Simulation summary

AgCuAl2Te4 (space group I-42m, #121), temperature: 300
functional: r²SCAN
lattice thermal conductivity κL in the c direction at 300 K from the phonon BTE with the r2SCAN functional: 3.01 W m-1 K-1

MgSnP2 (space group P-4m2, #115), temperature: 300
functional: r²SCAN
lattice thermal conductivity κL in the c direction at 300 K from the phonon BTE with the r2SCAN functional: 22.54 W m-1 K-1

Si4N5 (space group C2/m, #12), temperature: 300
functional: r²SCAN
lattice thermal conductivity κL in the c direction at 300 K from the phonon BTE with the r2SCAN functional: 83.52 W m-1 K-1

Tm3O4F (space group C2/c), temperature: 300
functional: r²SCAN
lattice thermal conductivity κL in the c direction at 300 K from the phonon BTE with the r2SCAN functional: 6.73 W m-1 K-1

Zn2AuInTe4 (space group Pc, #7), temperature: 300
functional: r²SCAN+rVV10
lattice thermal conductivity κL in the c direction at 300 K from the phonon BTE with the r2SCAN functional: 0.83 W m-1 K-1

2H-moly disulfide (space group P63/mmc, #194), temperature: 300
functional: r²SCAN+D4
lattice thermal conductivity κL in the c direction at 300 K from the phonon BTE with the r2SCAN functional: 3.77 W m-1 K-1
isotope effect P = κ_pure/κ_nat − 1 on the lattice thermal conductivity at 300 K in vdW-corrected r2SCAN: 19.4 %
observed: thermal conductivity 4.75 W/(m K) (along c, 295 K, time-domain thermoreflectance)

CuGaGe2P4 (space group I-4), temperature: 300
functional: r²SCAN+rVV10
lattice thermal conductivity κL in the c direction at 300 K from the phonon BTE with the r2SCAN functional: 51.08 W m-1 K-1
isotope effect P = κ_pure/κ_nat − 1 on the lattice thermal conductivity at 300 K in vdW-corrected r2SCAN: 9.1 %

ZnGa2GeN4 (space group Pmn21, #31), temperature: 300
functional: r²SCAN
lattice thermal conductivity κL in the c direction at 300 K from the phonon BTE with the r2SCAN functional: 94.64 W m-1 K-1

ZrSn2O6 (space group Pnnm, #58), temperature: 300
functional: r²SCAN
lattice thermal conductivity κL in the c direction at 300 K from the phonon BTE with the r2SCAN functional: 37.55 W m-1 K-1

zircon-type scandium orthoarsenate, temperature: 300
functional: r²SCAN
lattice thermal conductivity κL in the c direction at 300 K from the phonon BTE with the r2SCAN functional: 11.73 W m-1 K-1

Al2TeO6 (space group P42/mnm, #136), temperature: 300
functional: r²SCAN
lattice thermal conductivity κL in the c direction at 300 K from the phonon BTE with the r2SCAN functional: 36.06 W m-1 K-1

CuZn2GaS4 (space group I-4, #82), temperature: 300
functional: r²SCAN+rVV10
lattice thermal conductivity κL in the c direction at 300 K from the phonon BTE with the r2SCAN functional: 17.22 W m-1 K-1